Crystal & Symmetry & System & Functional & Remark & Volume [Å³ per atom] & experiment \\
\hline
orthorhombic ordered Si$_{0.5}$Ge$_{0.5}$ & No. 53 & -3% (001) biaxial strain & GFN1-xTB (tight binding) & - & 22 & - \\
tetragonal AlNbCo$_{6}$ & No. 123 & - & LDA & - & 11 & - \\
cubic KCaZrNbO$_{6}$ & No. 216 & - & MACE-MPA-0 (machine-learned potential) & - & 14 & - \\
Co5AgCu2 & Pm & +0.8% biaxial strain in the (100) plane & EAM (force field) & - & 12 & - \\
orthorhombic MnEr$_2$C$_4$ & Ibam, orthorhombic & - & PBE & - & 13 & - \\
orthorhombic MnFe$_{2}$Co$_{2}$ & No. 69 & +1.5% (001) biaxial strain & MACE-MPA-0 (machine-learned potential) & doubtful: it relaxed to a cell whose proportions differ from the given one's by over 8% & 12 & - \\
Ta2Nb2WB5 & R-3m & - & PET-OMat-S (machine-learned potential) & - & 12 & - \\
monoclinic ordered Ge$_{0.5625}$Si$_{0.4375}$ & No. 6 & -2.4% (100) biaxial strain & Tersoff (force field) & - & 21 & - \\
PtNiGeSi & Pm & +1.5% uniaxial strain along [010] & PET-OMat-S (machine-learned potential) & - & 14 & - \\
Ba4MgZnAs4 & I222 & -0.75% biaxial strain in the (001) plane & PET-OMat-S (machine-learned potential) & - & 32 & - \\
calcite-type ZnCO$_{3}$ & - & - & PET-OMat-S (machine-learned potential) & - & 10 & volume 9.39 Å³/atom (diffraction) \\
KCo2Zn9 & P6/mmm & - & optB88-vdW & - & 18 & - \\
trigonal HfSnS$_{4}$ & No. 164 & -0.5% [11$\bar{2}$0] uniaxial strain & PBE+D3(BJ) & - & 22 & - \\
monoclinic Ga$_{4}$Al$_{4}$N$_{7}$As & No. 6 & external pressure of 1.5 GPa & PBE & - & 12 & - \\
cubic MnFeCoGa & No. 216 & - & PBEsol & - & 11 & - \\
cubic RbPbCl$_{3}$ & No. 221 & external pressure of 2 GPa & LDA & - & 31 & - \\